First-principles data

1. SnGeSi2O8 [No. 44], (100)-plane biaxial strain: -1.2%: GGA-PBEsol atomic volume 9.2 Å^3/atom
2. ZrPbO3 [No. 38]: GGA-PBE atomic volume 15.0 Å^3/atom [measured: volume = 14.36 Å³/atom (diffraction)]